Computed values

| Crystal | Space group | System | Method | Result | observed |
|---|---|---|---|---|---|
| WZ InAs | - | -3% biaxial strain in the (0001) plane | DFT (PBE) | unit-cell edge length a 4.226 Å; lattice parameter c 7.275 Å; mass density 5.601 g/cm³; ⟨dNN⟩ 2.626 Å; min. In–1NN distance 2.626 Å; longest In–X distance (X = first-shell neighbor) 2.667 Å | unstrained InAs (sphalerite, F-43m): density 5.71 g/cm³; unstrained InAs (wurtzite, P63mc): a = 4.274 Å |
| BaTiTe3 | P63/mmc | +1% biaxial strain in the (0001) plane | r2SCAN meta-GGA | unit-cell edge length a 7.765 Å; lattice parameter c 6.333 Å; mass density 5.705 g/cm³; ⟨dNN⟩ 2.995 Å; min. Te–1NN distance 2.781 Å; longest Te–X distance (X = first-shell neighbor) 2.781 Å | - |
| tetragonal LiAgIn2Te4 | I-4 | - | DFT (PBEsol) | unit-cell edge length a 6.426 Å; lattice parameter c 12.66 Å; mass density 5.429 g/cm³; ⟨dNN⟩ 2.743 Å | - |
| orthorhombic BiTaSe4 | Cmmm | - | DFT (PBE) | unit-cell edge length a 9.359 Å; lattice constant b 9.531 Å; lattice parameter c 3.877 Å; mass density 6.777 g/cm³; ⟨dNN⟩ 2.629 Å; d_min(Bi–any atom) 2.865 Å | - |
| rhombohedral LiScF4 | R-3m | - | DFT (PBE) | unit-cell edge length a 3.718 Å; lattice parameter c 17.25 Å; mass density 3.085 g/cm³; ⟨dNN⟩ 2.120 Å; min. Sc–1NN distance 1.994 Å; longest Sc–X distance (X = first-shell neighbor) 2.208 Å | - |
| trigonal TiSnSe4 | P-3m1 | +0.5% biaxial strain in the (0001) plane | PBE+D3(BJ) | unit-cell edge length a 3.698 Å; lattice parameter c 11.77 Å; mass density 5.746 g/cm³; ⟨dNN⟩ 2.640 Å; min. Sn–1NN distance 2.690 Å; longest Sn–X distance (X = first-shell neighbor) 2.690 Å | - |
| tetragonal LaAgTa2O7 | I-4m2 | -1% uniaxial strain along [110] | DFT (PBE) | unit-cell edge length a 3.905 Å; lattice parameter c 21.81 Å; mass density 7.196 g/cm³; ⟨dNN⟩ 2.053 Å; min. O–1NN distance 1.811 Å; longest O–X distance (X = first-shell neighbor) 2.281 Å | - |
| rhombohedral PtTe | R-3m | -1% biaxial strain in the (0001) plane | PBE+D3(BJ) | unit-cell edge length a 3.923 Å; lattice parameter c 19.82 Å; mass density 12.17 g/cm³; ⟨dNN⟩ 2.593 Å; min. Te–1NN distance 2.593 Å; longest Te–X distance (X = first-shell neighbor) 2.593 Å | unstrained PtTe (R-3m): a = 3.953, c = 19.794 Å (single crystal, 200 K, single-crystal X-ray diffraction) |
| ZrTiSe3Te | - | sheet | DFT (PBEsol) | unit-cell edge length a 3.615 Å; lattice constant b 6.349 Å; ⟨dNN⟩ 2.606 Å; vertical distance between the top and bottom atoms 3.476 Å | - |
| Bi4AsTe4Cl | C2/m | -2% biaxial strain in the (100) plane | PBE+D3(BJ) | unit-cell edge length a 20.14 Å; lattice constant b 4.206 Å; lattice parameter c 7.306 Å; mass density 7.867 g/cm³; ⟨dNN⟩ 3.016 Å; min. As–1NN distance 3.005 Å | - |
| triclinic Sr2Ni2Zn5F18 | P-1 | - | PBE+U | unit-cell edge length a 6.876 Å; lattice constant b 7.362 Å; lattice parameter c 7.613 Å | - |
| monoclinic HfZrNi2Si4 | Pm | -1.5% biaxial strain in the (001) plane | DFT-LDA | unit-cell edge length a 5.045 Å; lattice constant b 3.759 Å; lattice parameter c 5.692 Å; mass density 7.683 g/cm³; ⟨dNN⟩ 2.412 Å; min. Ni–1NN distance 2.326 Å | - |